First-principles data

[r2SCAN meta-GGA] tetragonal O2Zr: static permittivity = 56.5 [experiment: static permittivity = 26 (tetragonal, ceramic, 298 K, at 100 kHz)]
[DFT (PBEsol)] cubic BAs (F-43m), +2.25% shear strain between [110] and [001]: static permittivity = 10.0
[DFT (PBEsol)] LaYO3 (P3m1), +3% biaxial strain in the (0001) plane: static permittivity = 25.2 [experiment: LaYO3 (Pnma): static permittivity = 29 (film, La2O3 and Y2O3 combined 1:1)]
[DFT (PBE)] zinc blende CdS, +1.5% biaxial strain in the (111) plane (remark: doubtful): static permittivity = 10.6 [experiment: unstrained CdS (P63mc): static permittivity = 8.7 (300 K)]
[DFT (PBEsol)] w-BN (#186), -1% uniaxial strain along [11-20]: static permittivity = 6.8 [experiment: unstrained BN (cubic): static permittivity = 7.1 (polycrystal, 298 K, hot-pressed compact of crystallites, infrared reflectivity oscillator analysis)]
[DFT (PBEsol)] ordered Mg0.5Zn0.5O (#115): static permittivity = 7.5
[DFT (PBE)] AlInO3 (#194): static permittivity = 10.7
[DFT (PBEsol)] O3SnZr (#160), -1% biaxial strain in the (0001) plane: static permittivity = 25.5
[DFT (PBEsol)] ordered Sn0.5Ge0.5O2 (#65) (remark: doubtful): static permittivity = 13.6
[DFT (PBEsol)] ScInN2 (R-3m): static permittivity = 42.6
[DFT (PBE)] MgPb2S2Se (#71), -2.4% biaxial strain in the (001) plane (remark: doubtful): static permittivity = 61.6
[DFT (PBE)] ClCsO3 (#160), -0.75% biaxial strain in the (11-20) plane: static permittivity = 6.3
[PBE+D3(BJ)] 2H-S2Sn (#164), -2.4% biaxial strain in the (0001) plane: static permittivity = 14.3 [experiment: unstrained S2Sn (P-3m1): static permittivity = 6.2 (along c)]
[DFT (PBEsol)] wurtzite MgSe (#186), +5.4% shear strain between [0001] and [11-20]: static permittivity = 7.3
[DFT (PBEsol)] MgInAlO4 (R3m): static permittivity = 8.9
[DFT (PBEsol)] H3LuO3 (#173): static permittivity = 19.8
[DFT (PBEsol)] BaCl2 (#62), -2.4% biaxial strain in the (001) plane: static permittivity = 9.5 [experiment: unstrained BaCl2 (Pnma): static permittivity = 9.81 (298 K)]
[DFT (PBEsol)] NaBiTi2O6 (R3), -0.8% uniaxial strain along [0001]: static permittivity = 77.6 [experiment: unstrained Bi0.5Na0.5TiO3 (alloy, perovskite, rhombohedral, R3c): static permittivity = 705 (ceramic, 298 K, at 100 kHz, 95% dense, LCR meter)]
[PBE+D3(BJ)] MoS2Se2W (#156), -1.2% biaxial strain in the (0001) plane: static permittivity = 13.2
[r2SCAN meta-GGA] elpasolite Cl6Cs2LaLi (#225), +2.25% shear strain between [001] and [110]: static permittivity = 10.0
[r2SCAN meta-GGA] beta-Ge3N4, -3.6% biaxial strain in the (0001) plane: static permittivity = 9.7 [experiment: Ge3N4 (phase not stated): static permittivity = 6.5 (film)]
[DFT (PBEsol)] orthorhombic MgGeN2 (Pna21): static permittivity = 9.2
[DFT (PBE)] ordered KBr0.5I0.5 (#123): static permittivity = 12.2
[DFT (PBEsol)] CsF3Mg (#221): static permittivity = 7.4
[DFT (PBEsol)] GeO8SiSn2 (#10), -1% biaxial strain in the (001) plane: static permittivity = 13.1
[DFT (PBEsol)] GaInO3 (#161), +3% biaxial strain in the (0001) plane: static permittivity = 17.5
[DFT (PBE)] β-N4Si3: static permittivity = 8.1 [experiment: static permittivity = 7.9 (ceramic, hot-pressed, at 10 GHz)]
[DFT (PBEsol)] HfTiO4 (Pmc21) (remark: doubtful: two programs disagree under PBEsol): static permittivity = 16.0 [experiment: HfTiO4 (alloy, Pbcn): static permittivity = 33 (293 K, dielectric measurement at 1 kHz)]
[DFT (PBEsol)] O6Pb2TiZr (#99), -1% biaxial strain in the (100) plane: static permittivity = 160.8 [experiment: PbZr0.5Ti0.5O3 (tetragonal perovskite, mainly c-axis oriented, slight rhombohedral content, P4mm): static permittivity = 250 (film, along c, 300 K, LCR meter)]
[DFT (PBEsol)] ordered GaP0.5As0.5 (#31), -1% biaxial strain in the (001) plane (remark: doubtful): static permittivity = 13.9
[DFT (PBEsol)] α-F2Pb (#62), -0.5% biaxial strain in the (010) plane: static permittivity = 37.7 [experiment: unstrained F2Pb (cubic, Fm-3m): static permittivity = 29.3 (temperature doubtful, printed as about 20 K)]
[DFT (PBEsol)] Br8CdNa6 (#225): static permittivity = 6.4